Compound & Symmetry & Case & Theory & Remark & Result & lab value \\
\hline
Hf₂PtS₆ & P3̄m1 & under uniaxial strain of +1% in the [112̄0] direction & HSE06+D3 & - & theoretical smallest direct gap 2.218 eV; energy relative to the unstrained cell 0.998 meV/atom; uniaxial stress, positive in tension 1.536 GPa & - \\
BaSbO₃ & C2/m & - & HSE06 & - & volume 15.2 Å³ per atom & - \\
ScSeCl & P6₃mc & - & rVV10 & - & volume 25.1 Å³ per atom & - \\
TiAu₂Zn & Fm3̄m & - & PBEsol & - & volume 15.9 Å³ per atom & - \\
NaKAuAs & Ama2 & - & PBEsol & - & electron effective mass 0.28 electron masses & - \\
SrZnO₂ & R3̄m & under biaxial strain of +1% in the (101̄0) plane & SevenNet-0 (machine-learned potential) & - & energy relative to the unstrained cell 1.388 meV/atom; mean in-plane stress, positive in tension 1.118 GPa & - \\
Sc₂TiSiC & P4/mmm & - & MACE-MPA-0 (machine-learned potential) & - & volume 16.1 Å³ per atom & - \\
ordered La₂Al₂Se₀.₅S₀.₅ & C2/m & - & HSE06 & - & bulk modulus 68 GPa & - \\
Ca₄Zr₃O₁₀ & I4/mmm & - & rigid-ion Morse (force field) & without LO-TO splitting & highest zone-center phonon 940 cm⁻¹ & - \\
In2AlGaAs2Sb2 & Pm & - & LDA & - & volume 27.7 Å³ per atom & - \\
CaLaAgTe₃ & P2₁/m & - & PBEsol & doubtful & static dielectric constant 17.0 & - \\
chalcopyrite ZnSiAs₂ & I4̄2d & under 3 GPa & PBEsol & - & lattice constant a 5.527 Å; lattice constant c 10.80 Å; density 4.901 g/cm³; mean distance to the nearest neighbour 2.360 Å; shortest distance from As to its first shell of neighbours 2.344 Å; longest distance from As to its first shell of neighbours 2.406 Å & ZnSiAs2 (I-42d) at ambient pressure: a = 5.61, c = 10.88 Å; ZnSiAs2 (chalcopyrite, I-42d) at ambient pressure: density = 4.7 g/cm³ \\
SrMgTe₂ & R3̄m & - & HSE06 & without LO-TO splitting & highest zone-center phonon 219 cm⁻¹ & - \\
rocksalt CaO & Fm3̄m & under uniaxial strain of -1.5% in the [110] direction & LDA (VWN) & - & theoretical smallest direct gap 3.810 eV & unstrained CaO (NaCl structure, Fm-3m): smallest direct gap = 6.88 eV (2 K, at X) \\
AlSiP & R3m & - & r2SCAN & - & volume 20.5 Å³ per atom & - \\
TlNbOBr₄ & C2 & under 2 GPa & HSE06 & - & theoretical smallest direct gap 1.915 eV & - \\
ordered Ba₂Mg₀.₅Cd₀.₅Bi₂ & Cm & - & AM05 & doubtful: it includes the strain energy of another functional's geometry & formation energy -0.78 eV per atom & - \\
ordered Hf₀.₅Ti₁.₅CN & Pmmm & - & PBEsol & - & elastic Debye temperature 781.5 K & - \\
Ti₃MoCo₂ & Fmm2 & - & PET-OMat-S (machine-learned potential) & - & bulk modulus 166 GPa & - \\
Ca₂Li₂HfSe₅ & C2/m & - & r2SCAN+D3(BJ) & - & volume 22.1 Å³ per atom & - \\
Nb₃Mo₅ & Cmmm & - & rev-vdW-DF2 & - & density of states within about 0.2 eV of the Fermi level 0.563 states/eV per atom & - \\
rhombohedral LaAlO₃ & - & under uniaxial strain of +1% in the [112̄0] direction & r2SCAN & - & lowest optical phonon at the zone centre (negative if imaginary) 41.65 cm⁻¹; mean lattice thermal conductivity at 300 K 10.33 W/(m K); lattice thermal conductivity across the c axis at 300 K 10.20 W/(m K); lattice thermal conductivity along the c axis at 300 K 10.59 W/(m K); mean lattice thermal conductivity at 300 K with a single isotope of each element 10.34 W/(m K) & unstrained LaAlO3 (R-3c): thermal conductivity = 11.5 W/(m K) (295 K, dc heated bar), thermal conductivity = 0.32 W/(cm K), or 32 W/(m K) (single crystal, substrate at superconducting YBCO bolometer operating temperature) \\
AuCrSe₂ & R3m & - & mTASK & - & largest spin moment on one atom 3.561 μB & - \\
Ba₂AuP & R3m & - & optB88-vdW & without LO-TO splitting & highest zone-center phonon 214 cm⁻¹ & - \\